- SrPt3Al2 (P6/mmm), on the lattice of LaPt3Al2: DFT (r2SCAN) theoretical band gap 0.00 eV
- antiperovskite tetramanganese nitride (Pm-3m), at 12 GPa: hybrid DFT (HSE06) theoretical band gap 0.00 eV
- SrWO4 (strontium tungstate) (Cmc2_1): DFT (PBEsol) theoretical min. direct gap 2.527 eV
- BaSrBi2O2S3 (Cm): MACE-MPA-0 (machine-learned potential) (remark: without LO-TO splitting) highest phonon wavenumber at q = 0 (without LO–TO splitting) 573 1/cm
- wurtzite magnesium telluride: DFT (PBEsol) V/N 33.4 Å3/atom [lab value: volume 33.00 Å³/atom (diffraction)]
- H8PNF2 (F-43m): SevenNet-0+D3(BJ) (machine-learned potential) largest normal-mode wavenumber at the simulation cell's Brillouin-zone center 2966 1/cm
- AgCuZnSiSe4 (I-4): hybrid DFT (HSE06) theoretical min. direct gap 1.447 eV
- Rb2AuBr (Fm-3m), on the lattice of Cs2AuBr: DFT (PBEsol) lowest q = 0 optical phonon frequency ν_opt (minus sign if imaginary) 41.57 1/cm
- Al4SnSiS2 (I-4): DFT (LDA) average electron effective mass 0.33 m_0
- BaSrAsI (R3m): optB88-vdW K_0 28 GPa
- Ag2CdGeSe3Te (Cm), +0.8% biaxial strain in the (010) plane: HSEsol theoretical band gap 0.62 eV
- Sc2CSb (P6_3/mmc): DFT (PBEsol) density of states N(E) averaged over approximately E_F ± 0.2 eV 0.284 states/eV per atom, Hill shear modulus 66.28 GPa, E_Hill 164.6 GPa, elastic constant C11 203.8 GPa, elastic constant C12 65.89 GPa, elastic constant C13 54.70 GPa
- LaHfGa2 (Cmmm): vdW-DF2 V/N 24.1 Å3/atom
- Ga2TeS (P6_3mc), +2.4% biaxial strain in the (0001) plane: HSE06+D3 theoretical band gap 1.35 eV
- ZrS3 (zirconium trisulfide) (P2_1/m): r²SCAN+D3(BJ) V/N 20.8 Å3/atom
- Fe2BiSbO8 (Immm), +0.8% uniaxial strain along [100]: hybrid DFT (HSE06) theoretical band gap 2.03 eV